Computed values

zinc-blende AlAs in F-43m / GGA-PBE (remark: without LO-TO splitting) / top optical phonon: 345 cm-1; vs experimental value: highest zone-centre phonon 363 cm⁻¹ (zinc blende, Raman)
GaAlN2 in P3m1, on the lattice of InAlN2 / SevenNet-0 (machine-learned potential) / bulk modulus: 89 GPa
trigonal Al$_3$B$_3$N$_4$P$_2$ in P3m1, no. 156 / rVV10 (remark: doubtful: it includes the strain energy of another functional's geometry) / energy of formation: -0.2 eV/atom
monoclinic Pd$_2$Pt$_2$GeSi$_3$ in Pm, no. 6, -2.25% uniaxial strain along [010], other dimensions held / GGA-PBE / density of states within about 0.2 eV of the Fermi level: 0.276 states/eV per atom
monoclinic AlGa$_2$ScO$_6$ in Cm, no. 8 / SCAN / calculated smallest direct gap: 3.732 eV
Ga5As2Sb3 in R3m, -1.5% uniaxial strain along [0001] / r²SCAN+D3(BJ) / volume: 26 Å³/atom
Cs2NaAuCl6 in I4/mmm, at 6 GPa / GGA-PBE / mean electron mass: 0.75 m_e
cubic AgYCs$_2$F$_6$ in Fm$\bar{3}$m, no. 225, +4.5% biaxial strain in the (110) plane, other dimensions held / GGA-PBE (remark: without LO-TO splitting) / top optical phonon: 429 cm-1
rhombohedral TiBeCTe in R3m, no. 160 / LDA / density of states within about 0.2 eV of the Fermi level: 0.693 states/eV per atom / mean Fermi velocity: 3.203 10⁵ m/s
orthorhombic VNbP$_2$ in Imm2, no. 44 / GGA-PBE / mean Fermi velocity: 2.461 10⁵ m/s
PtPdNi4 in R-3m / PET-OMat-S (machine-learned potential) / lowest optical phonon at the zone centre (negative if imaginary): -84.33 cm⁻¹
trigonal GaInSb$_2$ in P3m1, no. 156, +2% biaxial strain in the (0001) plane / GGA-PBEsol / lowest optical phonon at the zone centre (negative if imaginary): 32.60 cm⁻¹
tetragonal IrRuSi$_4$ in P4/mmm, no. 123, +1% biaxial strain in the (110) plane / PET-OMat-S (machine-learned potential) (remark: doubtful: it relaxed to a cell whose proportions differ from the given one's by over 8%) / energy relative to the unstrained cell: 1.612 meV/atom / mean in-plane stress, positive in tension: 1.762 GPa
rhombohedral Hf$_8$C$_5$ in R$\bar{3}$m, no. 166, +2% biaxial strain in the (0001) plane / SevenNet-0 (machine-learned potential) / energy relative to the unstrained cell: 11.22 meV/atom / mean in-plane stress, positive in tension: 5.743 GPa
monoclinic GaScO$_3$ in Cm, no. 8, on the lattice of ScAlO3 / r²SCAN / calculated smallest direct gap: 4.075 eV
InGa3N4 in Amm2, -1% biaxial strain in the (010) plane / LDA / calculated band gap: 0.7 eV; vs experimental value: InGa3N4 (alloy, P63mc): band gap 2.55 eV (film, 105 nm, 295 K, optical transmission)